Computed values

When vanadium on the Mo site (site 4 of 4) in trigonal Mo$_4$S$_5$Te$_3$ [P3m1, #156] (1 in every 16 substituted) is calculated with r2SCAN+D3(BJ), the a is 3.287 Å, the lattice parameter c is 26.12 Å, the mean dopant-site bond length (CN = 6) is 2.662 Å and the change in cell volume per atom is -0.458 %.
When the (010) surface of Ge2SiC3 [Cm] (8.0 Å film) is calculated with SCAN, the theoretical E$_g$ is 0.0 eV.
When Cl on the S site in a sheet of SiS$_2$ (silicon disulfide) (1 in every 24 substituted) is calculated with GGA-PBEsol, the a is 3.366 Å, the thickness excluding van der Waals radii is 2.728 Å, the mean dopant-site bond length (CN = 2) is 2.265 Å and the per-atom area change ΔA/A$_0$ is 1.304 %.
We ran MACE-MPA-0 (machine-learned potential) on quartz (silicon dioxide) [P3$_1$21, #152] and found that its V/N is 13 A^3/atom. Experimentally, it has a volume of 12.62 Å³/atom (diffraction).
When the (110) surface of CuInTe2 [I-42d] (8.9 Å film) is calculated with SevenNet-l3i5 (machine-learned potential), the surface energy γ is 0.3 J/m2.
We ran revPBE+D3(BJ) on Si on the Al site in trigonal InGaAlN$_3$ [P3m1, #156] (1 in every 4 substituted) (remark: doubtful: it includes the strain energy of another functional's geometry) and found that its ΔE$_{sub}$ is 1.6 eV.
We ran GGA-PBE on Ba2RuSnO6 [Fm-3m] and found that its enthalpy of formation is -1.9 eV/atom.
When a (11$\bar{2}$0)-oriented surface of hexagonal FeSb (iron monoantimonide) [P6$_3$/mmc, #194] (4.0 Å slab) is calculated with GGA-PBE, the work function Φ is 4.3 eV.
When trigonal CdHgSSe [P3m1, #156] is calculated with HSE, the theoretical largest eigenvalue gap in the neighborhood of the Fermi level is 0.895 eV and the theoretical energy gap between occupied and unoccupied states is 0.895 eV.
We ran PET-OMAD-S (machine-learned potential) on HfTiN [Pmn21] and found that its K$_0$ is 178 GPa.
We ran PET-OMat-S (machine-learned potential) on a neutral N vacancy in trigonal Ti$_3$CN$_2$ [P$\bar{3}$m1, #164] (24-atom cell, chemical potentials of the pure elements) and found that its defect formation enthalpy ΔH$_f$ is 2.7 eV.
We ran LDA on YGaO3 [R-3c] and found that its enthalpy of formation is -3.0 eV/atom.
We ran LDA on a (0 0 1)-oriented surface of C54 titanium digermanide (11.0 Å slab) and found that its work function Φ is 4.2 eV.
When Pb2CdHg3Se2Te4 [Cm] is calculated with LAK (remark: doubtful: it includes the strain energy of another functional's geometry), the PbCd$_2$SeTe$_2$–PbHg$_2$SeTe$_2$ mixing energy (Cm endmembers as reference) is 3.879 meV per atom.
We ran LDA on a (1 1 0)-oriented surface of orthorhombic AIS (10.6 Å slab) (remark: doubtful: it includes the strain energy of another functional's geometry) and found that its surface energy γ is 0.6 J/m2.
When Te on the P site (next to 1 Ga and 3 In) in rhombohedral In$_2$GaAlP$_4$ [R3m, #160] (doped with 6.25% tellurium) is calculated with GGA-PBE, the a is 4.085 Å, the lattice parameter c is 40.26 Å, the mean dopant-site bond length (CN = 4) is 2.788 Å and the change in cell volume per atom is 2.805 %.
We ran GGA-PBE on N substituting for O (next to 3 Na and 1 Te) in Na2TeO [P31m] (16.7% N) and found that its a is 8.052 Å, its lattice parameter c is 5.248 Å, its mean dopant-site bond length (CN = 4) is 2.208 Å and its change in cell volume per atom is 1.860 %.
We ran LDA on an isolated sheet of monoclinic HfZrSe$_4$ [C2/m, #12] (1L) and found that its E$_{vac}$ − E$_{CBM}$ is 5.4 eV.
When a thin film exposing the (001) face of VNi$_2$ (around 8 Å in thickness) is calculated with GGA-PBE, the work function Φ is 4.9 eV.
We ran GGA-PBEsol on rhombohedral NaMoO$_2$ [R$\bar{3}$m, #166] and found that its average DOS within approximately ±0.2 eV of the Fermi level is 0.263 states/eV per atom and its mean Fermi velocity ⟨v$_F$⟩ is 6.328 10⁵ m/s.
When a (1 1 0)-oriented surface of tetragonal Mg$_2$SSe [P4/mmm, #123] (8.0 Å slab) is calculated with SevenNet-l3i5 (machine-learned potential), the surface energy γ is 0.3 J/m2.
When a neutral S-on-Ni antisite defect in tetragonal NiCo$_2$S$_4$ (nickel cobalt sulfide) [I4$_1$/amd, #141] (28 atoms per supercell) is calculated with GGA-PBEsol, the mean outward relaxation of the nearest neighbours around the defect is 0.190 Å and the maximum host-atom displacement Δr$_{max}$ is 0.227 Å.
We ran GGA-PBEsol on a neutral Ga vacancy (site 2 of 3) in rhombohedral InGa$_3$O$_6$ [R3, #146] (40 atoms per supercell) and found that its net magnetic moment of the simulation cell (spin only) is 3 Bohr magnetons and its largest atomic spin magnetic moment is 0.333 Bohr magnetons.
We ran SevenNet-0 (machine-learned potential) on a (1 1 0)-oriented surface of cubic BeFeCoSi [F$\bar{4}$3m, #216] (7.5 Å slab) and found that its surface energy γ is 2.0 J/m2.